Simulation summary

r2SCAN run on CdSnTe2 in R3m finished: mean atomic volume = 40.3 Å^3/atom
GFN1-xTB (tight binding) run on Ag9Cu in P4/m, +1.5% biaxial strain in the (100) plane finished: mean atomic volume = 18.6 Å^3/atom
vdW-DF run on H4CoO2F2 in C2/m finished: mean atomic volume = 9.0 Å^3/atom
PET-MAD-S 1.6+D3(BJ) (machine-learned potential) run on AgCaTeI in R-3m finished: mean atomic volume = 31.9 Å^3/atom
CHGNet 0.3.0 (machine-learned potential) run on W3Ta5 in R32, -1% uniaxial strain along [0001] finished: mean atomic volume = 17.7 Å^3/atom
PBEsol run on Tl4MnPbF12 in R-3m, at 6 GPa finished: mean atomic volume = 14.7 Å^3/atom
HSE06+D3 run on FeO4 in C2/c, at 1.5 GPa (remark: doubtful: two programs disagree under rev-vdW-DF2) finished: mean atomic volume = 13.3 Å^3/atom
rVV10 run on C4H5NO3 in P2_12_12_1, at 3 GPa finished: mean atomic volume = 7.9 Å^3/atom [experiment: C4H5NO3 (P212121) at ambient pressure: volume 9.41 Å³/atom (133 K, diffraction)]
r2SCAN run on ordered Zr2Zn0.5Cd0.5C in P-6m2 finished: mean atomic volume = 17.7 Å^3/atom
r²SCAN+rVV10 run on Ag3Mg2Ba in P4/mmm finished: mean atomic volume = 21.9 Å^3/atom
PBEsol run on Fe2Mn in Fmmm finished: mean atomic volume = 10.7 Å^3/atom
r2SCAN run on PtPdRb2O4 in C2, C2 order finished: mean atomic volume = 21.5 Å^3/atom
HSE06 run on ZnHfN2 in P3m1 finished: mean atomic volume = 12.1 Å^3/atom
HSE06 run on PbPd7 in Fm-3m, at 2 GPa finished: mean atomic volume = 15.6 Å^3/atom
PBEsol run on Sc3Sb2Te in P6_3/mmc, +2% uniaxial strain along [1-100] finished: mean atomic volume = 24.8 Å^3/atom
rev-vdW-DF2 run on ZrTa2Sr3O9 in P-3m1 finished: mean atomic volume = 13.6 Å^3/atom